Formula, Space group, Method, Remark, Result, expt.
Sc2InGaSe6, P-3m1, MACE-MPA-0+D3(BJ) (machine-learned potential), -, elastic stiffness constant C11 60.40 GPa; elastic stiffness constant C12 83.01 GPa; elastic stiffness constant C13 25.49 GPa; elastic stiffness constant C33 108.3 GPa; elastic stiffness constant C44 14.88 GPa, -
cubic Ru, Im-3m, DFT-PBE, doubtful: the cell is unstable against strain in DFT, elastic stiffness constant C11 48.72 GPa; elastic stiffness constant C12 399.0 GPa; elastic stiffness constant C44 172.6 GPa, -
trigonal In3GaN3As, P3m1, DFT-PBEsol, doubtful: the cell is unstable against strain in DFT, elastic stiffness constant C11 104.8 GPa; elastic stiffness constant C12 124.3 GPa; elastic stiffness constant C13 80.48 GPa; elastic stiffness constant C33 157.8 GPa; elastic stiffness constant C44 20.09 GPa, -
rhombohedral Co3Cu3Al2, R-3m, PET-OMat-S (machine-learned potential), -, elastic stiffness constant C11 266.1 GPa; elastic stiffness constant C12 103.6 GPa; elastic stiffness constant C13 73.53 GPa; elastic stiffness constant C33 317.2 GPa; elastic stiffness constant C44 36.54 GPa, -
trigonal Au5Pb2O6, P-31m, SevenNet-0 (machine-learned potential), -, elastic stiffness constant C11 99.26 GPa; elastic stiffness constant C12 91.52 GPa; elastic stiffness constant C13 75.40 GPa; elastic stiffness constant C33 140.1 GPa; elastic stiffness constant C44 22.56 GPa, -
rhombohedral V2RuNiSi2, R3m, PET-OMat-S (machine-learned potential), -, elastic stiffness constant C11 223.4 GPa; elastic stiffness constant C12 108.3 GPa; elastic stiffness constant C13 136.5 GPa; elastic stiffness constant C33 205.7 GPa; elastic stiffness constant C44 -6.04 GPa, -
cubic Cu2Se, Pn-3m, DFT-PBEsol, -, elastic stiffness constant C11 61.21 GPa; elastic stiffness constant C12 59.54 GPa; elastic stiffness constant C44 -1.23 GPa, -
cubic Ag2O, Pn-3m, DFT-r2SCAN, -, elastic stiffness constant C11 84.32 GPa; elastic stiffness constant C12 83.47 GPa; elastic stiffness constant C44 -1.60 GPa, -
tetragonal SnO2, P4_2/nmc, DFT-PBE, doubtful: the cell is unstable against strain in DFT, elastic stiffness constant C11 235.6 GPa; elastic stiffness constant C12 232.5 GPa; elastic stiffness constant C13 63.39 GPa; elastic stiffness constant C33 165.8 GPa; elastic stiffness constant C44 -24.28 GPa, -
rock salt HfN, Fm-3m, DFT-PBE, doubtful, elastic stiffness constant C11 592.9 GPa, "C11 = 679 GPa (295 K, neutron scattering)"
Ta2MoHg, Fm-3m, DFT-PBEsol, doubtful: the cell is unstable against strain in DFT, elastic stiffness constant C11 198.8 GPa; elastic stiffness constant C12 216.2 GPa; elastic stiffness constant C44 69.80 GPa, -
YPd3B, Pm-3m, PET-OMat-S (machine-learned potential), -, elastic stiffness constant C11 220.6 GPa; elastic stiffness constant C12 97.61 GPa; elastic stiffness constant C44 -3.15 GPa, -
tetragonal Zr2SnTiO8, I-42m, MACE-MPA-0+D3(BJ) (machine-learned potential), doubtful: the cell is unstable against strain in DFT, elastic stiffness constant C11 389.5 GPa; elastic stiffness constant C12 134.6 GPa; elastic stiffness constant C13 110.3 GPa; elastic stiffness constant C33 271.5 GPa; elastic stiffness constant C44 10.15 GPa, -
tetragonal WAsSe4, I4_1/a, PET-OMAD-S (machine-learned potential), -, elastic stiffness constant C11 106.0 GPa; elastic stiffness constant C12 54.43 GPa; elastic stiffness constant C13 70.76 GPa; elastic stiffness constant C33 139.7 GPa; elastic stiffness constant C44 7.36 GPa, -
trigonal GeZnO2, P3m1, DFT-PBE, doubtful: the cell is unstable against strain in DFT, elastic stiffness constant C11 123.3 GPa; elastic stiffness constant C12 91.31 GPa; elastic stiffness constant C13 13.78 GPa; elastic stiffness constant C33 13.16 GPa; elastic stiffness constant C44 -9.48 GPa, -
cubic TaGe, F-43m, DFT-PBE, doubtful: the cell is unstable against strain in DFT, elastic stiffness constant C11 96.40 GPa; elastic stiffness constant C12 83.17 GPa; elastic stiffness constant C44 -11.70 GPa, -